Formula	Space group	Case	Theory	Remark	Calculated E_gap [eV]	measured
LiCuHBr	R3m	(11-20) surface, 3.8 Å film	GGA-PBE	-	2.9	-
ordered In0.75Ga0.25N (11-20) surface	R3m	slab thickness = 8.6 Å	PBE0	-	2.0	-
Ge5STe4	Cm	-	HSE06@PBE	-	0.9	-
hafnium niobium oxide HfNbO4	Pmmn	(010) surface plane, slab thickness = 7.2 Å	optB86b-vdW	doubtful: the gap is so narrow that the bands may be crossed or inverted	0.1	-
Se (110) surface	Pbam	slab thickness = 10.9 Å	r²SCAN+D4	-	0.0	bulk Se (P3121): band gap = 1.8 eV (0 K)
rubidium calcium cadmium chloride Rb2CaCdCl6	P4/mmm	-	RPBE	-	4.3	-
HfSiO4	I-4m2	(100) surface, 3.7 Å film	HSE06@PBE	-	5.5	bulk HfSiO4 (amorphous): band gap = 6.0 eV
Tl2BiSbSe4	C2/m	-	GGA-PBEsol	-	0.0	-
alpha-SnSe	Pnma	isolated sheet, layer count 1	HSE06@PBE	doubtful: the k-points may have missed a band edge, or a crossing of bands	1.5	SnSe (alpha phase, Pnma): band gap = 1.4 eV (few layers, film, 6 layers, 4.2 K, scanning tunneling spectroscopy)
Zn3STe2	P3m1	(11-20) surface, 6.2 Å film	HSE06@PBE	-	2.5	-
ordered SnSe0.5Te0.5	R-3m	-	HSE06@PBE	doubtful: the step to a band edge, which was taken from another method's bands, may not hold here	0.0	-
B2 FeRh (110) surface	Pm-3m	slab thickness = 12.8 Å	optB88-vdW	-	0.0	-
Sc2TiSiO7	Cm	-	GGA-PBE	-	4.1	-
Al2CO	P-6m2	-	r2SCAN meta-GGA	-	2.4	-
B2 LiAg	-	-	GGA-PBE	-	0.0	-
intermetallic IrCuAl2 (110) surface	Cmme	slab thickness = 8.7 Å	r2SCAN meta-GGA	-	0.0	-
strontium calcium cadmium antimonide SrCaCd4Sb4	C2/m	(010) surface plane, slab thickness = 7.0 Å	r2SCAN meta-GGA	-	0.7	-
sulvanite-type Cu3VSe4	-	-	GGA-PBE	-	0.9	-
sulvanite Cu3NbSe4	-	-	HSE06 hybrid DFT	-	2.3	band gap = 2.13 eV (optical)
Pt5Rh3	I4/mmm	-	GGA-PBE	-	0.0	-
hafnium silicide HfSi2	-	(110) surface slab, approximately 11 Å thick, with Ti on the outermost Hf sites	GGA-PBEsol	-	0.0	-
Y2ScInN4	R3m	-	GGA-PBEsol	-	0.8	-
ZnCo3Br8	-	sheet	GGA-PBEsol	doubtful: the gap is so narrow that the bands may be crossed or inverted	0.1	-
3R-MoSSe	-	isolated sheet, 3 monolayers	HSE06@PBE	-	0.9	MoSSe (P3m1): optical gap = 1.68 eV (film, 1 layer, photoluminescence)
PdNiGeSi	Pmn21	(100) surface, 10.1 Å film	GGA-PBE	-	0.0	-
In3Ga2P2As3 (11-20) surface	R3m	slab thickness = 4.1 Å	GGA-PBEsol	-	1.6	-
CaZn2Sb2	P-3m1	(10-11) surface, 6.9 Å film	GGA-PBE	-	0.6	bulk CaZn2Sb2 (P-3m1): band gap = 0.26 eV (polycrystal, thermal gap from the Seebeck maximum)
aluminum indium oxide AlInO3	P63/mmc	(10-10) surface plane, slab thickness = 8.5 Å	GGA-PBE	-	1.3	-
lanthanum lutetium oxide La3LuO6	P3m1	(11-20) surface plane, slab thickness = 3.9 Å	GGA-PBE	-	2.7	-
wurtzite GaN	P63mc	(10-10) surface, 5.5 Å film	PBE0@PBE	-	3.8	bulk GaN (hexagonal, P63mc): band gap = 3.4 eV
ordered In1.5Al0.5O3	R3	-	PBEsol+D3(BJ)	-	1.4	-
barium lead titanium oxide BaPbTi2O6	I4mm	-	HSE06 hybrid DFT	-	3.7	-